- WMoSe3Te in P3m1, trigonal, Nb replacing W, 1 in 4: PBE (remark: doubtful: the moment doesn't fit the electron count, so bands are partly filled on this k-mesh) net spin moment of the cell 0.623 μB, largest spin moment on one atom 0.145 μB
- Ga2AlP2As in P3m1, trigonal, Si replacing As, 1 in 4: r²SCAN substitution energy 1.8 eV
- Ti2GaAl in P4/mmm: PBEsol (remark: doubtful: it includes the strain energy of another functional's geometry) formation energy -0.5 eV per atom
- B2PN in P-4m2, tetragonal, Se replacing P, 1 in 8: PBE+D3 (remark: doubtful) net spin moment of the cell 0.011 μB, largest spin moment on one atom 0.000 μB
- SnZnS2 in R3m, rhombohedral: rev-vdW-DF2 lattice constant a 3.836 Å, lattice constant c 23.27 Å, density 4.170 g/cm³, mean distance to the nearest neighbour 2.441 Å, mean spacing of the layers 7.756 Å
- MgCdSSe in P3m1: PBEsol shear modulus (Hill average) 15.84 GPa, Young's modulus (Hill average) 43.24 GPa, elastic constant C11 76.53 GPa, elastic constant C12 45.43 GPa, elastic constant C13 38.49 GPa, elastic constant C33 80.87 GPa
- Ge2SSe in Pmn21, N substituting for S, 1 in 8: r2SCAN+rVV10 (remark: doubtful: it includes the strain energy of another functional's geometry) substitution energy 2.0 eV
- stannite-type Cu2CoSiS4: TPSS (remark: not the ground state) density of states within about 0.4 eV of the Fermi level 0.276 states/eV per atom, spin polarisation near the Fermi level -40.63 %, largest spin moment on one atom 2.209 μB
- WMo3N4 in P-3m1, neutral Mo vacancy (site 1 of 2), 32-atom cell, from the pure elements: PET-OMAD-S (machine-learned potential) formation energy 0.3 eV
- ordered W0.5Mo0.5 in P21/m, monoclinic, (001) surface, 15.6 Å film: PBE mean distance to the nearest neighbour 2.658 Å, distance between the film's outermost nuclei 13.89 Å, shortest distance between two atoms 2.548 Å
- Sc2In2GaN5 in R3m, rhombohedral, neutral interstitial N, 30-atom cell, from the pure elements: MACE-MPA-0 (machine-learned potential) formation energy 2.1 eV
- rhombohedral graphite (carbon), neutral C vacancy, 32-atom cell, from the pure elements: rev-vdW-DF2 formation energy 7.9 eV; vs experimental value: C (graphite, P63/mmc): vacancy formation energy = 7 eV
- TaTiSi2, thin film exposing the (010) face, about 10 Å thick (on the ordered crystal's own axes), with V for the outermost Ta: LDA work function 4.4 eV
- ordered Si0.5Sn0.5 in P3m1, trigonal: LDA density of states within about 0.2 eV of the Fermi level 0.162 states/eV per atom
- SrIn2 in P63/mmc, (10-10) surface, 8.7 Å film: SevenNet-0 (machine-learned potential) surface energy 0.7 J/m²
- Ga2AlPAs2 in P3m1, (11-20) surface, 5.9 Å film: PBEsol surface energy 0.8 J/m²
- GaVC2 in P63mc: PBE electron effective mass 0.80 electron masses
- B4 magnesium oxide, neutral O vacancy, 48-atom cell, O-rich: r²SCAN formation energy 6.7 eV
- SnGe3Si8 in P1, triclinic: PBEsol formation energy 0.0 eV per atom
- CsCl-type cesium bromide: PBE calculated band gap 4.3 eV; vs experimental value: band gap = 7.3 eV
- PtNiSi2 in Pmc21: PBE volume 14 Å³ per atom
- Si2CGe in P3m1, trigonal, B replacing Si (4-fold site), 1 in 18: PBEsol lattice constant a 3.387 Å, lattice constant c 5.919 Å, mean distance from the doped site to its nearest neighbour 1.661 Å, change in volume per atom -2.527 %
- AuBe5-type LuCu5, neutral Cu-on-Lu antisite, 24-atom cell: PW91 density of states within about 0.4 eV of the Fermi level 0.433 states/eV per atom
- clinocervantite (antimony tetroxide), (001) surface, 9.1 Å film: LAK work function 5.2 eV